DFT results

compound	space group	system	functional	result	experimental value
Sn₅BiSe₆	C2/m, #12	-	GGA-PBEsol	near-Fermi-level density of states (DOS, window half-width ≈ 0.4 eV) 0.293 states/eV per atom; isotropic shear modulus μ (Hill approximation) 16.25 GPa; isotropic Young's modulus in the Voigt–Reuss–Hill (VRH) scheme 44.34 GPa; ν (Hill average) 0.364; polycrystalline P-wave velocity 3.377 km s⁻¹; polycrystalline transverse sound velocity 1.562 km s⁻¹	-
Ag12CuIn3	P4/mmm	neutral Ag vacancy (site 4 of 5), 32-atom cell	HSE	near-Fermi-level density of states (DOS, window half-width ≈ 0.4 eV) 0.270 states/eV per atom	-
VCo₃Si₅	I4̄m2, #119	Ni substituting for Co (next to 8 Si), sublattice concentration 1/12	HSE	near-Fermi-level density of states (DOS, window half-width ≈ 0.4 eV) 0.240 states/eV per atom	-
LaMnGe	P4/nmm	-	LDA	near-Fermi-level density of states (DOS, window half-width ≈ 0.4 eV) 0.990 states/eV per atom; electron spin polarization in an energy window around EF -35.18 %; maximum spin magnetic moment on a single atom 2.245 μB	ordered moment 3.58 μB (for Mn, 2 K, neutron powder diffraction)
Hf₂Ti₂SSe₇	P3m1, #156	-	HISS	near-Fermi-level density of states (DOS, window half-width ≈ 0.4 eV) 0.019 states/eV per atom	-
In₅AlN₅As	P1, #1	Cd substituting for In (site 3 of 5), sublattice concentration 1/10	PBEsol+D3(BJ)	near-Fermi-level density of states (DOS, window half-width ≈ 0.4 eV) 0.069 states/eV per atom	-
CuGa₅O₈	F4̄3m, #216	-	BEEF-vdW	near-Fermi-level density of states (DOS, window half-width ≈ 0.4 eV) 0.461 states/eV per atom; electron spin polarization in an energy window around EF -13.72 %; maximum spin magnetic moment on a single atom 0.103 μB	-
Au₃Ag₇In₂	P2/m, #10	Zn substituting for In, sublattice concentration 1/4	HSE	near-Fermi-level density of states (DOS, window half-width ≈ 0.4 eV) 0.238 states/eV per atom	-